DFT results

* Sr$_{2}$HfTaO$_{6}$ (space group C2/m): LDA average volume per atom 12.8 Å³ per atom
* BaBi$_{3}$ (space group Pm-3m): PW91 average volume per atom 34.8 Å³ per atom
* LuInGa2O6 (space group P-3m1): SevenNet-l3i5 (machine-learned potential) average volume per atom 12.1 Å³ per atom
* Mo2S3Se (space group P-3m1), +2% biaxial strain in the (0001) plane: PBE+D3(BJ) average volume per atom 18.5 Å³ per atom
* Ge$_{2}$N$_{2}$O (space group Cmc2$_{1}$): PET-MAD-S 1.6 (machine-learned potential) average volume per atom 13.8 Å³ per atom; vs experimental value: volume = 13.68 Å³/atom (diffraction)
* PbGa$_{2}$O$_{4}$ (space group Ama2): MACE-MPA-0 (machine-learned potential) average volume per atom 15.9 Å³ per atom; vs experimental value: volume = 15.07 Å³/atom (diffraction)
* Mn3OF5 (space group P-1), +4.5% biaxial strain in the (001) plane: CHGNet 0.3.0 (machine-learned potential) (remark: not the ground state) average volume per atom 13.5 Å³ per atom
* rutile titanium dioxide: GFN1-xTB (tight binding) average volume per atom 9.3 Å³ per atom; vs experimental value: volume = 10.38 Å³/atom (diffraction)
* AuAg12In3 (space group Pmmm), +1.6% uniaxial strain along [010]: PET-OMAD-S (machine-learned potential) average volume per atom 17.5 Å³ per atom
* Ru$_{2}$AlO$_{4}$ (space group Fd-3m): GGA-PBEsol average volume per atom 10.3 Å³ per atom
* zincblende aluminum nitride, under uniaxial strain of +0.8% in the [111] direction: GGA-PBE average volume per atom 10.8 Å³ per atom; vs experimental value: unstrained AlN (P63mc): volume = 10.43 Å³/atom (diffraction)
* Pt$_{2}$Ni$_{2}$GeSi$_{3}$ (space group Pm), biaxial ε$_{∥}$ = +1%, (100) plane: MACE-MPA-0 (machine-learned potential) average volume per atom 14.2 Å³ per atom
* rutile germanium dioxide, at a pressure of 4.5 GPa: SevenNet-l3i5 (machine-learned potential) average volume per atom 9.5 Å³ per atom; vs experimental value: GeO2 (P42/mnm) at ambient pressure: volume = 9.20 Å³/atom (diffraction)
* copper antimony diselenide (space group P3m1): PET-OMAD-S (machine-learned potential) average volume per atom 24.8 Å³ per atom
* molybdenum mononitride (space group P6$_{3}$/mmc), biaxial ε$_{∥}$ = -0.8%, (0001) plane: PET-OMat-S (machine-learned potential) average volume per atom 10.0 Å³ per atom; vs experimental value: unstrained MoN (P63mc): volume = 10.01 Å³/atom (diffraction)
* Ba$_{2}$TaTiO$_{6}$ (space group P4/mmm): GGA-PBEsol average volume per atom 13.1 Å³ per atom